DFT results

Within HSE06, tetragonal BaCaTi<sub>2</sub>O<sub>6</sub> (P4/mmm) is found to have a theoretical lowest direct bandgap of 3.651 eV.
A two-dimensional (2D) nanosheet of hafnium disulfide was studied in HSEsol, where its electron affinity χ equals 4.99 eV.
CdZn2O3 (Imm2) (+1.5% biaxial strain in the (001) plane) was studied in PBEsol, where its mean atomic volume equals 13.1 A^3/atom.
tetragonal Ba<sub>2</sub>TiSnO<sub>6</sub> (P4/mmm) (+1% uniaxial strain along [001]) was studied in r2SCAN, where its mean transverse strain ε<sub>trans</sub> equals -0.246 %.
orthorhombic Pb<sub>2</sub>SSe (Amm2) was studied in LDA (remark: doubtful: it includes the strain energy of another functional's geometry), where its formation energy equals -0.51 eV per atom.
Within PBEsol, tetragonal K<sub>2</sub>Na<sub>3</sub>F<sub>5</sub> (I4/mmm) is found to have a shear modulus (VRH average) of 22.25 GPa, a polycrystalline Young's modulus (Hill) of 55.80 GPa, an elastic constant C<sub>11</sub> of 64.93 GPa, an elastic constant C<sub>12</sub> of 30.63 GPa and an elastic constant C<sub>13</sub> of 16.82 GPa.
orthorhombic FeCoMnNi (Pmmm) was studied in PBEsol, where its net magnetic moment μ equals 1.04 μB per atom. Measurements on FeCoMnNi (fcc, Fm-3m) find a saturation moment per atom of 0.19 μB (as-cast, not at 0 K).
Within HSE06, orthorhombic MgCdPCl (Pmm2) is found to have a theoretical energy gap of 2.29 eV.
Within GFN1-xTB (tight binding), orthorhombic Ga<sub>4</sub>N<sub>3</sub>Sb (Amm2) is found to have a mean atomic volume of 16.6 A^3/atom.
Within PBE, orthorhombic Cu<sub>6</sub>SnGe (Pmm2) is found to have a DOS near E<sub>F</sub> (about ±0.2 eV) of 0.255 states/eV per atom.
tetragonal zirconium titanate (P-4m2) (at 10 GPa) was studied in rigid-ion Morse (force field), where its lowest zone-center optical phonon frequency (negative if imaginary) equals -163.5 cm^-1.
trigonal Ga<sub>2</sub>AlP<sub>3</sub> (P3m1) (on the lattice of Ga2AlAs3) was studied in GLLB-SC, where its electron effective mass m* equals 0.12 m0.
rhombohedral InGa<sub>2</sub>AlO<sub>6</sub> (R3) (+3% uniaxial strain along [0001], other dimensions held) was studied in PBEsol, where its electron effective mass m* equals 0.24 m0.
CdI2-type cobalt(II) iodide was studied in rVV10 (remark: not the ground state), where its net magnetic moment μ equals 0.95 μB per atom.
Within WC, monoclinic MnFeAlAs (P2<sub>1</sub>) (-1% uniaxial strain along [100]) is found to have a net magnetic moment μ of 0.78 μB per atom.
Ga3AlO6 (Cm) was studied in GW (G0W0 from PBEsol), where its theoretical energy gap equals 4.41 eV. Measurements on Al0.5Ga1.5O3 (alloy, monoclinic beta, C2/m) find a band gap of 5.15 eV (film, XPS energy loss onset).
GeSi3 (P-4m2) (-4.5% biaxial strain in the (001) plane) was studied in PET-OMat-S (machine-learned potential), where its mean atomic volume equals 19.9 A^3/atom.
Within PBE, a two-dimensional (2D) nanosheet of TiSSe (on the lattice of MoSSe) (remark: doubtful: the gap is so narrow that the bands may be crossed or inverted) is found to have a theoretical lowest direct bandgap of 0.436 eV.
tetragonal Ga<sub>3</sub>NAs<sub>2</sub> (I-4m2) was studied in HSEsol, where its theoretical energy gap equals 0.17 eV.
A two-dimensional (2D) nanosheet of vanadium diselenide was studied in WC, where its DOS near E<sub>F</sub> (about ±0.2 eV) equals 0.841 states/eV per atom.
Within WC, Na4PtPdC4 (P-3m1) is found to have an electron effective mass m* of 0.18 m0.
tetragonal SnCdSe<sub>2</sub> (P4/mmm) was studied in PET-OMAD-S (machine-learned potential), where its lowest zone-center optical phonon frequency (negative if imaginary) equals 37.70 cm^-1.
rhombohedral CdSnTe<sub>3</sub> (R3m) (+3% uniaxial strain along [1-100]) was studied in PBE, where its mean transverse strain ε<sub>trans</sub> equals -1.002 %.
rhombohedral Ga<sub>5</sub>As<sub>4</sub>Sb (R3m) (-2.4% uniaxial strain along [0001]) was studied in PBEsol, where its mean atomic volume equals 23.5 A^3/atom.
Within PBE, DyMn2Pt4In2 (P63/mmc) is found to have a unit-cell edge length a of 4.463 Å and a unit-cell edge length c of 20.02 Å.
Within PET-MAD-S 1.6 (machine-learned potential), WPb2 (P6222) (+1% biaxial strain in the (0001) plane) is found to have an energy relative to the unstrained structure of 2.112 meV per atom and an average in-plane stress (σ<sub>xx</sub> + σ<sub>yy</sub>)/2 (tensile > 0) of 1.479 GPa.
rhombohedral CdZn<sub>2</sub>In<sub>2</sub>O<sub>6</sub> (R3m) was studied in r2SCAN, where its electron effective mass m* equals 0.16 m0.
orthorhombic BST50 (Pmm2) was studied in PBEsol, where its mean atomic volume equals 12.3 A^3/atom.
Within PBE, CoF2 (P42/mnm) (-3% biaxial strain in the (001) plane) is found to have a theoretical energy gap of 0.44 eV.
Within GFN1-xTB (tight binding), B20 cobalt monosilicide (P2<sub>1</sub>3) (+0.5% biaxial strain in the (111) plane) is found to have a mean atomic volume of 11.5 A^3/atom.
Within PBE, trigonal ScAlN<sub>2</sub> (P3m1) (on the lattice of ScGaN2) is found to have a theoretical energy gap of 3.07 eV.
HfNbO₄ (I4₁/a) was studied in PBE (remark: doubtful), where its DOS near E<sub>F</sub> (about ±0.4 eV) equals 0.623 states/eV per atom.